When TiTaAl2 [No. 10] is calculated with GGA-PBEsol, the DOS within ~0.2 eV of EF is 0.887 states/eV per atom and the average band velocity magnitude at EF is 2.927 10⁵ m/s.

We ran LDA on CsTl2BiF6 [No. 146] and found that its volume per atom is 20.7 Å3/atom.

We ran r²SCAN on RbScTe2 [No. 166] (-1% [1-100] uniaxial strain) and found that its εs is 13.8.

We ran HSE on Mg2Au4Se5S3 [No. 1] and found that its max. Γ phonon freq. (computed cell) is 360.2 cm⁻¹ and its ΔH_mix relative to MgAu2Se4 (I41/a) and MgAu2S4 (I41/a) is 3.710 meV atom⁻¹.

When Pd3Cu2 [R-3m] (at 8 GPa) is calculated with GGA-PBEsol (remark: without LO-TO splitting), the highest optical phonon frequency at Γ is 273 cm⁻¹.

We ran r²SCAN on α-SnS [No. 62] ((010) plane strained biaxially by -1.2%) and found that its longest S–X distance (X = first-shell neighbor) is 2.647 angstrom and its out-of-plane strain normal to (010) is 0.675 %.

We ran HSE on HfTa2TiN2 [No. 6] and found that its DOS within ~0.2 eV of EF is 0.207 states/eV per atom.

When LaY2Ga [No. 25] is calculated with HSE, the theoretical band gap is 0.00 eV.

We ran HSE on AlPS3Se [P1] (+1.6% biaxial strain in the (001) plane) and found that its theoretical band gap is 3.09 eV.

We ran B3PW91 on SrInGeH [No. 156] and found that its theoretical minimum direct band gap is 1.503 eV.

When Be2Sn2PAs3 [No. 5] is calculated with HSE, the a-axis length is 12.45 angstrom, the b-axis length is 5.549 angstrom, the lattice parameter c is 5.548 angstrom, the mass density is 4.941 g/cm3, the nearest-neighbor distance averaged over all atoms is 2.306 angstrom and the conventional unit-cell parameter β is 116.3 °.

When ZrTaC2 [No. 99] is calculated with GGA-PBEsol, the basal-plane resistivity due to electron-phonon scattering at 300 K is 25.71 μΩ·cm, the phonon-limited electrical resistivity ρc at 300 K is 17.85 μΩ·cm, the electron-phonon coupling strength λ is 0.634 and the electron mean free path at 300 K is 5.402 nm.

When Ca2V2O7 [No. 12] is calculated with GGA-PBEsol, the volume per atom is 14.6 Å3/atom.

When LaRh2B2N [No. 139] is calculated with LDA (remark: doubtful: it includes the strain energy of another functional's geometry), the formation energy per atom is -1.09 eV per atom.

We ran PET-OMat-S (machine-learned potential) on Fe4AsP [Imma] (remark: not the ground state) and found that its formation energy per atom is -0.21 eV per atom.

In the lab, unstrained AgAlS2 (chalcopyrite, I-42d) shows a refractive index of 2.3. We ran HSE06+BSE on AgAlS2 [No. 166] (-3.6% [1-100] uniaxial strain) and found that its 589 nm refractive index with excitonic contributions included is 2.934.

In the lab, MgMoO4 (C2/m) shows an optical gap of 4.97 eV (the energy at which the edge's Urbach tails converge, from 100 to 500 K, by optical absorption, on a single crystal). We ran rVV10 on MgMoO4 [No. 15] and found that its theoretical minimum direct band gap is 2.747 eV.

When MgCd2HgS4 [No. 6] (+1.2% [001] uniaxial strain) is calculated with r²SCAN, the frequency of the lowest Γ-point optical mode (negative values denote imaginary frequencies) is 28.42 cm⁻¹, the ⟨ε∞⟩ is 5.471 and the zero-frequency electronic refractive index (directional average) is 2.339.

We ran PET-OMat-S (machine-learned potential) on LaNiGe [I41md] and found that its C44 is 23.41 GPa, its Poisson's ratio (Voigt–Reuss–Hill average) is 0.373, its speed of sound (longitudinal, polycrystalline) is 4.067 km s⁻¹, its polycrystalline transverse sound velocity is 1.831 km s⁻¹ and its Debye temperature from elastic constants is 222.0 K.

When PbCd2SSe2 [No. 164] is calculated with B3LYP, the theoretical minimum direct band gap is 1.991 eV.

We ran r2SCAN+D3(BJ) on MgZn6Te7 [No. 160] (remark: doubtful: it includes the strain energy of another functional's geometry) and found that its formation energy per atom is -0.59 eV per atom.

When SrTiP2O8 [No. 12] is calculated with r2SCAN+D3(BJ)-ATM, the formation energy per atom is -2.98 eV per atom.

When Y3OsZn2 [No. 123] is calculated with HSE, the volume per atom is 22.0 Å3/atom.

We ran r²SCAN on MgGeSe2 [No. 166] and found that its volume per atom is 21.7 Å3/atom.

When MnIn2S2Se2 [No. 1] (in the MnGa2S2Se2 lattice) is calculated with TASK, the total magnetic moment per atom is 0.71 μ_B/atom.

We ran PET-OMat-S+D3(BJ) (machine-learned potential) on Sb8Te3S9 [No. 6] and found that its formation energy per atom is -0.29 eV per atom.

We ran LDA on IrGaO4 [No. 109] and found that its theoretical band gap is 0.00 eV.

We ran HSE06+D3(BJ) on BiP3S2Te4 [No. 160] and found that its volume per atom is 23.0 Å3/atom.

We ran SevenNet-0 (machine-learned potential) on Ag2ZnO2 [Ibam] and found that its formation energy per atom is -0.56 eV per atom.

When LiGaSe2 [No. 122] is calculated with mBEEF, the CBM effective mass is 0.33 m_0.

We ran r²SCAN on W2Mo2GeSi7 [No. 99] and found that its volume per atom is 13.6 Å3/atom.

We ran SCAN on Ba2NiSbO6 [No. 225] (remark: doubtful: it includes the strain energy of another functional's geometry) and found that its formation energy per atom is -2.15 eV per atom.